DFT results

1. Ga7Cs in R-3m, uniaxial strain ∥ [0001]: -1%: r²SCAN average DOS within approximately ±0.4 eV of the Fermi level 0.169 states/eV per atom, elastic strain energy 0.840 meV atom⁻¹, uniaxial stress σ (positive in tension) -0.918 GPa
2. Ni3CoSi8 in Cmmm: PBE average DOS within approximately ±0.4 eV of the Fermi level 0.193 states/eV per atom
3. Al8Cu4La in I4/mmm: PBE average DOS within approximately ±0.4 eV of the Fermi level 0.299 states/eV per atom
4. V3TiO8 in Cm, (001) in-plane biaxial strain of -3.6%, no out-of-plane cell relaxation: LDA average DOS within approximately ±0.4 eV of the Fermi level 0.429 states/eV per atom, spin polarization P close to the Fermi level 68.85 %, largest atomic spin magnetic moment 1.045 μ_B
5. Ni5Pt3Ge3Si5 in Pm, (001) in-plane biaxial strain of +1.5%, no out-of-plane cell relaxation: PBEsol average DOS within approximately ±0.4 eV of the Fermi level 0.311 states/eV per atom, elastic strain energy 7.236 meV atom⁻¹, average in-plane stress (tensile positive) 5.617 GPa
6. NbHf2TiO8 in Pmmm: PBE (remark: doubtful) average DOS within approximately ±0.4 eV of the Fermi level 0.308 states/eV per atom
7. CuAl2-type CrSb2 in I4/mcm, spins alternating (110) planes: LDA average DOS within approximately ±0.4 eV of the Fermi level 0.663 states/eV per atom, largest atomic spin magnetic moment 2.279 μ_B; vs measured: CrSb2 (marcasite, Pnnm): ordered moment 1.94 μB (for Cr, neutron diffraction)
8. Nb3CoNi4Si4 in Pm: PBEsol average DOS within approximately ±0.4 eV of the Fermi level 0.709 states/eV per atom
9. MoW2NbS8 in Pmm2: PBEsol average DOS within approximately ±0.4 eV of the Fermi level 0.230 states/eV per atom
10. MoTa5C6 in C2/m: PBEsol average DOS within approximately ±0.4 eV of the Fermi level 0.345 states/eV per atom
11. Fe2Ca3O6 in I4/mmm, in the Sr3Fe2O6 lattice: LDA (remark: doubtful) average DOS within approximately ±0.4 eV of the Fermi level 0.492 states/eV per atom
12. Al6Ni2NbTi3 in P2/m: LDA average DOS within approximately ±0.4 eV of the Fermi level 0.602 states/eV per atom